We ran PET-OMat-S (machine-learned potential) on Ca2PtNiO6 [R-3, rhombohedral] (remark: without LO-TO splitting) and found that its highest optical phonon frequency at Γ is 636 cm-1.
When TiTa4W5 [P4/mmm, tetragonal] is calculated with v2-sregTM, the optical reflectance for 589 nm light is 48.90 %, the n(589 nm) is 2.953, the k at 589 nm is 2.737, the n(193 nm) is 1.131 and the k at 193 nm is 3.230.
We ran HSE on MnCo2Fe9 [P4/mmm, tetragonal] (remark: doubtful: the cell isn't fully relaxed) and found that its theoretical VBM–CBM gap is 0.00 eV.
When SrCa3Zn2N2As2 [Pm, monoclinic] is calculated with GLLB-SC, the directionally averaged hole effective mass (harmonic mean) is 0.255 m0.
We ran MACE-MPA-0 (machine-learned potential) on Ba2CoNiSb2 [P-6m2, hexagonal] and found that its B_0 is 45 GPa.
We ran GGA-PBEsol on Föppl-structure LiO (uniaxial ε_[1-100] = +1.5%, ε_⊥ = 0) and found that its optical transition energy (median) is 9.236 eV, its elastic strain energy is 0.626 meV/atom and its longitudinal stress in uniaxial tension (+) or compression (−) is 2.492 GPa.
We ran BLYP on HfFeHg4 [F-43m] and found that its density of electronic states g(E) within roughly 0.2 eV on either side of the Fermi level is 0.615 states/eV per atom, its spin polarization near the Fermi level is 1.09 % and its maximum local spin moment is 2.656 Bohr magnetons.
When V3Cr3Ge2 [R32, rhombohedral] is calculated with revTPSS, the density of electronic states g(E) within roughly 0.2 eV on either side of the Fermi level is 0.492 states/eV per atom.
We ran PET-OMat-S (machine-learned potential) on La2NiLiGe4 [Amm2, orthorhombic] and found that its E_form is -0.73 eV/atom.
When B7N2P5 [I-4m2] is calculated with PET-OMat-S (machine-learned potential), the B_0 is 183 GPa.
When LiF2H [R-3m, rhombohedral] is calculated with GGA-PBEsol, the a-axis lattice constant is 2.975 Å, the unit-cell parameter c is 13.15 Å, the crystal density is 2.269 g/cm³ and the mean nearest-neighbour distance is 1.361 Å. In the lab, LiF2H (R-3m) shows a = 3.003, c = 13.186 Å (CsCl2I type) and a density of 2.22 g/cm³.
We ran AM05 on BaCu2GaS4 [I-42m, tetragonal] and found that its density of electronic states g(E) within roughly 0.2 eV on either side of the Fermi level is 0.484 states/eV per atom.
We ran BLYP on Ni7AgCuSn3 [Imm2, orthorhombic] and found that its theoretical VBM–CBM gap is 0.00 eV.
We ran r²SCAN on Ni2CuAl4 [I4/mmm, tetragonal] and found that its B_0 is 124 GPa.
When O3-NaTiO2 [R-3m] is calculated with r²SCAN, the crystal density is 4.088 g/cm³, the mean nearest-neighbour distance is 2.133 Å, the a-axis lattice constant is 2.975 Å, the unit-cell parameter c is 16.36 Å and the avg. NN distance at the Ti site (6 neighbors) is 2.067 Å. Experiment gives NaTiO2 (R-3m) a = 3.037, c = 16.26 Å (powder XRD).
When YCoAlGa [Cmc2_1, orthorhombic] is calculated with PET-OMat-S (machine-learned potential), the E_form is -0.54 eV/atom.